First-principles data

BaIn4Bi2 [C2/m]; DFT-r2SCAN; volume: 31.9 Å³ per atom
ScSiGe [Cmcm]; DFT-r2SCAN; formation energy: -0.43 eV per atom
Hf2PbBaO6 [Pmm2, No. 25]; vdW-DF-cx (remark: doubtful: it includes the strain energy of another functional's geometry); formation energy: -3.23 eV per atom
Fe3MnN4 [P-43m, No. 215]; PBEsol+SOC; net magnetic moment: 0.17 μB per atom
AgAuIn8 [C222]; MS2 (remark: doubtful: it includes the strain energy of another functional's geometry); formation energy: -0.06 eV per atom
Mg4Zn4S7Se [P3m1], +1.5% biaxial strain in the (10-10) plane; DFT-HSE06; lattice constant c: 26.22 Å; density: 3.113 g/cm³; mean distance to the nearest neighbour: 2.400 Å; shortest distance from Se to its first shell of neighbours: 2.509 Å; longest distance from Se to its first shell of neighbours: 2.597 Å; strain normal to the (10-10) plane: -1.307 %
CrWN2 [Pmm2], +1.6% biaxial strain in the (001) plane; DFT-r2SCAN; lattice constant a: 2.800 Å; lattice constant b: 2.832 Å; lattice constant c: 4.759 Å; density: 11.61 g/cm³; mean distance to the nearest neighbour: 2.121 Å; shortest distance from W to its first shell of neighbours: 2.116 Å
CuSr2P2O8 [C2/m, No. 12]; PBEsol0; onset of strong absorption (10 per μm): 5.468 eV; reflectance at 589 nm: 5.206 %; refractive index at 589 nm: 1.591; extinction coefficient at 589 nm: 0.000; refractive index at 193 nm: 1.595; extinction coefficient at 193 nm: 0.061
L10 PtCo [P4/mmm, No. 123]; DFT-HSE06; net magnetic moment: 1.23 μB per atom [experiment: net moment = 1.2 μB/atom]
C15H10Te2 [P-1, No. 2]; DFT (LDA) (remark: doubtful: it includes the strain energy of another functional's geometry); formation energy: 0.15 eV per atom
GaCr3 [Pm-3n, No. 223]; PET-OMat-S (machine-learned potential); formation energy: 0.02 eV per atom [experiment: formation enthalpy = -47.2 kJ/mol, or -0.1223 eV/atom (powder, 298 K, direct synthesis calorimetry)]
C3F6 [P-1]; rVV10; volume: 12.3 Å³ per atom
CZTS (Cu2ZnSnS4) [Ama2, No. 40], uniaxial ε_[100] = +2.4%, ε⊥ = 0; PET-OMat-S (machine-learned potential); energy relative to the unstrained cell: 3.311 meV/atom; uniaxial stress, positive in tension: 2.140 GPa
iridium diselenide (IrSe2) [R-3m, No. 166]; HSE06+D3(BJ) (remark: doubtful: the average over energy may be far from the value at the Fermi level itself, and can even change the other way); density of states within about 0.2 eV of the Fermi level: 0.625 states/eV per atom
Au3Ti [Pmmn, No. 59]; DFT-PBEsol; reflectance at 589 nm: 45.88 %
TlIBr6 [R-3m]; DFT-r2SCAN; volume: 39.6 Å³ per atom
NbTaIn2O8 [P2, No. 3]; DD-RSH-CAM; computed smallest direct gap: 6.148 eV; median energy of the optical transitions: 10.54 eV
Al3NiCuIrY3 [P-62c, No. 190]; DFT-r2SCAN; density: 6.447 g/cm³; mean distance to the nearest neighbour: 2.730 Å; lattice constant a: 7.017 Å; lattice constant c: 7.998 Å
HfSn2TiS8 [C2/m], +3.6% biaxial strain in the (001) plane, other dimensions held; r2SCANh; computed band gap: 0.77 eV
TiMoS2Te2 [P-6m2], +0.75% biaxial strain in the (0001) plane; DFT (LDA) (remark: doubtful: the smearing may have much effect on the result); density of states within about 0.2 eV of the Fermi level: 0.627 states/eV per atom; largest spin moment on one atom: 0.000 μB
VSnS3Se [Ima2]; DFT-PBEsol; longest distance from Se to its first shell of neighbours: 2.917 Å
SnZnNa2Se4 [I-42m, No. 121], at p = 4 GPa; GW (G0W0 from r2SCAN); computed smallest direct gap: 3.045 eV
CoFe4Si2 [R-3m, No. 166]; DFT-PBEsol; density of states within about 0.2 eV of the Fermi level: 0.492 states/eV per atom; spin polarisation near the Fermi level: 5.35 %; largest spin moment on one atom: 2.243 μB
Tl2Mn3Se4 [Fmmm]; DFT-PBEsol (remark: not the ground state); density: 7.625 g/cm³; mean distance to the nearest neighbour: 2.589 Å; lattice constant a: 5.916 Å; lattice constant b: 10.47 Å; lattice constant c: 12.51 Å; mean distance from the Mn site to its 4 nearest neighbours: 2.419 Å
MgSn2ZnTe4 [Pmm2]; SCAN; computed band gap: 0.33 eV
copper metavanadate (CuV2O6) [P-1, No. 2], under uniaxial strain of +2% in the [001] direction; HISS (remark: doubtful); mean electron effective mass: 2.33 electron masses
Pt2SnZrSe8 [P1, No. 1], +1% (001) biaxial strain; rev-vdW-DF2; volume: 24.1 Å³ per atom
VWSe4 [Cmm2, No. 35]; rev-vdW-DF2; volume: 20.4 Å³ per atom
Sb8S9 [R-3m, No. 166]; r2SCAN+D3(BJ); formation energy: -0.26 eV per atom
gallium(II) sulfide (GaS) [Pnnm, No. 58], starting from orthorhombic Pnnm; DFT-PBEsol; volume: 20.0 Å³ per atom [experiment: GaS (P63/mmc): volume = 21.57 Å³/atom (diffraction)]
TiCu2Se2Te [Imm2, No. 44], -3% (001) biaxial strain; SevenNet-0 (machine-learned potential); energy relative to the unstrained cell: 4.020 meV/atom; mean in-plane stress, positive in tension: -0.927 GPa
A15 IrCr3, at p = 10 GPa; PET-OMAD-S (machine-learned potential); volume: 11.7 Å³ per atom [experiment: IrCr3 (Pm-3n) at ambient pressure: volume = 12.85 Å³/atom (diffraction)]